Within HSE, wurtzite BAs [P63mc, No. 186] (-3% [0001] uniaxial strain) is found to have a calculated band gap of 1.58 eV. In experiments on unstrained BAs (cubic (zinc blende), F-43m), the band gap is 1.82 eV (single crystal, 300 K, UV-visible absorption).
Sn4Te3S2Se3 [Cm, No. 8] was studied in rVV10, where its calculated band gap equals 0.00 eV.
xenotime YPO4 [I41/amd, No. 141] was studied in evGW@r2SCAN, where its calculated band gap equals 9.46 eV. Measurements on YPO4 (I41/amd) find an optical gap of 8.55 eV (powder, 7 K, exciton peak in VUV luminescence excitation spectrum).
TaNbAs2P2 [P-1, No. 2] was studied in optB88-vdW, where its calculated band gap equals 0.00 eV.
Sr2TiRuO6 [Fm-3m, No. 225] was studied in HSEsol (remark: doubtful: the run may have ended in a false, metastable or unconverged electronic or spin state), where its calculated band gap equals 0.00 eV.
Within r²SCAN, Sc2CS [P63/mmc, No. 194] is found to have a calculated band gap of 0.00 eV.
GeSi5 [Imm2, No. 44] (+3% [001] uniaxial strain) was studied in rMGGAC, where its calculated band gap equals 0.91 eV.
Ga5PBi2Sb2 [R3m] was studied in MS-B86bl, where its calculated band gap equals 0.00 eV.
Within B3LYP, CsIrS2 [P63/mmc, No. 194] is found to have a calculated band gap of 2.61 eV.
Within SCAN, MgAl3 [Pm-3m, No. 221] (lattice fixed to that of MgGa3) is found to have a calculated band gap of 0.00 eV.
Zr2Al [P63/mmc] (on the lattice of Ti2Al) was studied in HSE, where its calculated band gap equals 0.00 eV. Experiment gives unstrained Zr2Al (phase not stated) a band gap of 0 eV (metallic, no gap).
Within DSH, zircon-type HfSiO4 is found to have a calculated band gap of 8.73 eV. Experimentally, HfSiO4 (amorphous) has a band gap of 6.0 eV.